Ag5CrP (P4/mmm) was studied in MACE-MPA-0 (machine-learned potential) (remark: not the ground state), where its cell volume per atom equals 18.4 Å³ per atom.

Pd5Zr3 (P4/mmm) was studied in DFT-PBEsol, where its electronic density of states near the Fermi level (within about 0.2 eV) equals 0.543 states/eV per atom.

Within MACE-MPA-0 (machine-learned potential), CoRb3H6 (Fm-3m) is found to have a formation energy of -0.22 eV per atom.

Within DFT-r2SCAN, Ge2SeTe (Cm) (+3% biaxial strain in the (001) plane) is found to have a cell volume per atom of 26.8 Å³ per atom.

Within LAK, Ti3Al7 (C2/m) (-3.6% biaxial strain in the (001) plane) is found to have a calculated band gap of 0.00 eV.

Within MACE-MPA-0 (machine-learned potential), Y2SeH4 (R-3m) is found to have a formation energy of -1.04 eV per atom.

Within HISS, Pb4GeS2Se3 (R-3m) (-1.5% biaxial strain in the (11-20) plane, other dimensions held) is found to have a calculated band gap of 0.63 eV.

Within DFT-r2SCAN, AlHf2NbO8 (I-4m2) is found to have an effective mass of electrons of 1.21 mₑ.

B2 RuV (Pm-3m) was studied in DFT-r2SCAN, where its unit-cell edge length a equals 2.986 Å, its mass density equals 9.479 g cm⁻³, its mean distance to the closest neighbouring atom equals 2.586 Å, its shortest Ru–X distance (X in the first shell) equals 2.586 Å and its longest center-to-vertex distance in the Ru coordination polyhedron equals 2.586 Å. In the lab, it shows a = 2.99 Å (diffraction).

Within r2SCAN+D3(BJ), GaCdCuS3 (Cc) (P1 order with 71% unlike pairs) is found to have a cell volume per atom of 20.3 Å³ per atom.

Ta2V3N5 (P-6m2) was studied in DFT (LDA), where its electronic density of states near the Fermi level (within about 0.2 eV) equals 0.127 states/eV per atom.

SnIn2N (P6_3/mmc) was studied in DFT-r2SCAN, where its cell volume per atom equals 20.1 Å³ per atom.

Al2Cr3C2 (Cmmm) (on the lattice of Cr3Al2B2) was studied in DFT-PBEsol, where its electronic density of states near the Fermi level (within about 0.2 eV) equals 0.618 states/eV per atom, its spin polarization around the Fermi energy equals -6.49 % and its maximum local spin moment equals 1.960 μ_B.

Within MACE-MPA-0 (machine-learned potential), Ti4Zr2NbScAs4 (Amm2) is found to have a formation energy of -0.91 eV per atom.

Within DD-r2SCANH, calcium tetraborate (CaB4O7) (Cmcm) (+2.4% biaxial strain in the (001) plane) is found to have a calculated band gap of 10.20 eV.

Within DFT-PBEsol, Ga5Mn2Sc (I4/mmm) (spins alternating (110) planes) is found to have a total magnetic moment per atom of 0.00 μB/atom.